Calculated properties

compound & space group & system & experimental value & theory & remark & result \\
\hline
zinc-blende CdO & - & - & CdO (Fm-3m): smallest direct gap = 2.28 eV (100 K, thermoreflectance) & r2SCAN & doubtful: the gap is so narrow that the bands may be crossed or inverted & theoretical lowest direct bandgap 0.042 eV \\
CuGaSTe & I2$_1$2$_1$2$_1$, No. 24 & ε$_{biax}$ = -2.4% in the (010) plane & - & PET-OMAD-S (machine-learned potential) & - & average volume per atom 21.9 A^3/atom \\
LaCrGe$_2$ & Cmcm, No. 63 & - & - & PBEsol & - & net magnetic moment μ 0.84 Bohr magnetons per atom \\
rutile WO$_2$ & - & +1.6% equibiaxial strain in (001), other strain components zero & - & PBEsol & - & average nearest-neighbor distance ⟨d$_{NN}$⟩ 1.999 angstrom; smallest first-neighbour distance of oxygen 1.999 angstrom; longest O–X distance (X = first-shell neighbor) 2.062 angstrom \\
FeNbO$_2$Se$_2$ & P2/m, No. 10 & moments aligned ferromagnetically & - & HSE06 & - & largest local spin magnetic moment μ$_{spin}$ 4.047 μB \\
TaMoN$_2$ & P$\bar{6}$m2, No. 187 & - & - & PBE & - & formation energy -0.57 eV/atom \\
B2 CoAl & - & - & a = 2.86 Å (CsCl type), density = 6.14 g/cm³ (B2, from lattice parameters) & PBEsol & - & length of lattice vector a 2.820 angstrom; density 6.359 g/cm³; average nearest-neighbor distance ⟨d$_{NN}$⟩ 2.443 angstrom \\
V$_3$WC$_4$ & Pm$\bar{3}$m, No. 221 & - & - & PET-MAD-S 1.6 (machine-learned potential) & - & average volume per atom 9.4 A^3/atom \\
PbSn$_9$ & C2, No. 5 & - & - & PBEsol & - & density 7.749 g/cm³; average nearest-neighbor distance ⟨d$_{NN}$⟩ 3.018 angstrom; conventional unit-cell parameter β 93.83 deg; smallest first-neighbour distance of tin 2.988 angstrom; longest Sn–X distance (X = first-shell neighbor) 3.234 angstrom \\
PtTi & P4/mmm, No. 123 & - & PtTi (Pm-3m): volume = 16.26 Å³/atom (diffraction) & PET-OMat-S (machine-learned potential) & - & average volume per atom 15.9 A^3/atom \\
GaAlSbAs & R3m, No. 160 & - & - & MS2 & - & average volume per atom 25.7 A^3/atom \\
L1₂-ordered Pt$_3$Ag & - & ε$_{biax}$ = +1% in the (110) plane & unstrained Pt3Ag (Pm-3m): volume = 14.83 Å³/atom (diffraction) & PET-OMat-S (machine-learned potential) & - & average volume per atom 16.1 A^3/atom \\